First-principles data

Cu2CoSe3 (Cc)
functional: HSE06+D3
remark: the magnetic order is undecided
highest magnetic moment on any atom: 2.31 μB
net magnetization: 0.10 T
lowest energy among non-FM spin configurations, referenced to FM: 43 meV per magnetic atom

Be₆Mn₂₃ (R3m)
functional: DFT (r2SCAN)
highest magnetic moment on any atom: 3.66 μB
net magnetization: 0.00 T
magnitude of the spin polarisation of the Fermi-level density of states: 0.00 %

FeSrN₂ (P2₁)
functional: r2SCANh
highest magnetic moment on any atom: 3.17 μB
net magnetization: 0.20 T

Ru₂CuOI₆ (P1̄)
functional: r2SCAN+rVV10
highest magnetic moment on any atom: 0.62 μB
net magnetization: 0.01 T
magnitude of the spin polarisation of the Fermi-level density of states: 36 %

Fe₄Nb₄TaSi₄ (I4/m)
functional: DFT (r2SCAN)
highest magnetic moment on any atom: 2.60 μB
net magnetization: 0.00 T
magnitude of the spin polarisation of the Fermi-level density of states: 0.00 %
lowest energy among non-FM spin configurations, referenced to FM: -4 meV per magnetic atom

strontium iron tungstate (P2₁/c)
functional: r2SCAN+U
highest magnetic moment on any atom: 3.45 μB
net magnetization: 0.00 T
lowest energy among non-FM spin configurations, referenced to FM: -8 meV per magnetic atom
measured: ordered moment = 3.86 μB (for Fe, 10 K, neutron powder diffraction)

AgFe₂Ge (P3̄)
functional: DFT (r2SCAN)
remark: the magnetic order is undecided
highest magnetic moment on any atom: 2.79 μB
net magnetization: 0.98 T
magnitude of the spin polarisation of the Fermi-level density of states: 9 %
lowest energy among non-FM spin configurations, referenced to FM: 2 meV per magnetic atom

CoY₄Si₂ (P6̄)
functional: DFT (r2SCAN)
remark: the magnetic order is undecided
highest magnetic moment on any atom: 1.53 μB
net magnetization: 0.08 T
magnitude of the spin polarisation of the Fermi-level density of states: 37 %
lowest energy among non-FM spin configurations, referenced to FM: 3 meV per magnetic atom